{"compound": "CdSb2", "space_group": "I4122, No. 98", "method": "DFT-r2SCAN", "unit cell dimension a [Å]": 8.716, "lattice parameter c [Å]": 5.074, "density [g/cm³]": 6.133, "mean nearest-neighbour (NN) spacing [Å]": 2.862, "min. Cd–1NN distance [Å]": 2.919, "maximum distance from Cd to its first-shell neighbors [Å]": 2.919}
{"compound": "CuYSrSe3", "space_group": "Cmcm, No. 63", "system": "lattice fixed to that of BaYCuSe3", "method": "optPBE-vdW", "calculated lowest direct bandgap [eV]": 1.367}
{"compound": "GaAsS4", "space_group": "I-4, No. 82", "system": "lattice fixed to that of AlAsS4", "method": "DFT-HSE06", "calculated lowest direct bandgap [eV]": 3.299}
{"compound": "Ba2LuAuO6", "space_group": "Fm-3m", "method": "HISS", "calculated lowest direct bandgap [eV]": 3.986}
{"compound": "GaY", "space_group": "Cmcm, No. 63", "system": "lattice fixed to that of YSi", "method": "DFT-PBEsol", "wavenumber of the lowest-lying optical phonon at the Brillouin zone centre (negative if imaginary) [1/cm]": 99.98}
{"compound": "Ga2LuYTe6", "space_group": "Cm, No. 8", "method": "DD-RSH-CAM", "calculated Eg [eV]": 1.33}
{"compound": "Bi2Sr2O2Te3", "space_group": "C2/m, No. 12", "method": "DFT-PBEsol", "Hill shear modulus [GPa]": 18.82, "Hill Young's modulus EH [GPa]": 47.97, "Poisson's ratio νH in the Hill approximation": 0.274, "longitudinal sound speed in the polycrystalline material [km s⁻¹]": 2.987, "shear sound speed (polycrystalline) [km s⁻¹]": 1.666}
{"compound": "AgTeF6", "space_group": "Fm-3m, No. 225", "method": "DFT-r2SCAN", "mean atomic volume [A^3/atom]": 19.9}
{"compound": "Mo2TaSi2C5", "space_group": "P3m1, No. 156", "method": "DFT-PBEsol", "ΔEf [eV/atom]": 0.17}
{"compound": "Pd2MgAs", "space_group": "Fm-3m, No. 225", "method": "PET-OMAD-S (machine-learned potential)", "incompressibility [GPa]": 122}
{"compound": "ZnHg3MgTe5", "space_group": "R3m, No. 160", "system": "uniaxial strain ∥ [11-20]: -2.4%", "method": "DFT-r2SCAN", "strain energy [meV per atom]": 2.623, "stress along the uniaxial loading direction (positive for tension) [GPa]": -1.042}
{"compound": "2H-ScCuO2", "space_group": "P63/mmc", "system": "+1% uniaxial strain along [0001]", "experiment": "unstrained ScCuO2 (P63/mmc): volume 12.79 Å³/atom (300 K, diffraction)", "method": "rigid-ion Morse (force field)", "mean atomic volume [A^3/atom]": 12.8}
{"compound": "AuLa2Ge", "space_group": "Amm2, No. 38", "system": "lattice fixed to that of La2RhGe", "method": "DFT-PBEsol", "ρ(300 K) [μΩ-cm]": 75.9}
{"compound": "Mo3Ta", "space_group": "P4/mmm, No. 123", "method": "DFT-PBEsol", "Debye temperature derived from elastic moduli [K]": 408.1}
{"compound": "Ga2NiCo", "space_group": "P4/mmm, No. 123", "method": "DFT-HSE06", "ΔEf [eV/atom]": -0.39}
{"compound": "InGa3P2Sb2", "space_group": "P-4m2", "method": "r2SCANh", "calculated Eg [eV]": 0.82}
{"compound": "Ga6InAs5Sb2", "space_group": "Imm2, No. 44", "system": "+2% (001) biaxial strain", "method": "HSEsol", "mean atomic volume [A^3/atom]": 25.1}
{"compound": "Ga3NiLa2", "space_group": "Pmm2, No. 25", "method": "r2SCAN+rVV10", "calculated Eg [eV]": 0.00}
{"compound": "CuRh2Ba", "space_group": "R-3m, No. 166", "method": "MS-PBEl", "ΔEf [eV/atom]": -0.06}
{"compound": "La2Ag2SiSn", "space_group": "P3m1, No. 156", "method": "r2SCAN+SOC", "remark": "doubtful: it includes the strain energy of another functional's geometry", "ΔEf [eV/atom]": -0.65}
{"compound": "ZnRh3La2", "space_group": "R-3m, No. 166", "method": "DFT-r2SCAN", "ρ(300 K) [μΩ-cm]": 34.0}
{"compound": "2H-VSe2", "method": "r2SCAN+rVV10", "highest spin magnetic moment among all atomic sites [μ_B]": 1.105}
{"compound": "Zn3BeS4", "space_group": "P-4m2, No. 115", "method": "DFT-PBEsol", "static relative permittivity": 8.7}
{"compound": "8H-SiC", "experiment": "band gap 2.86 eV (8H, indirect, exciton gap)", "method": "DFT-PBEsol", "calculated Eg [eV]": 1.65}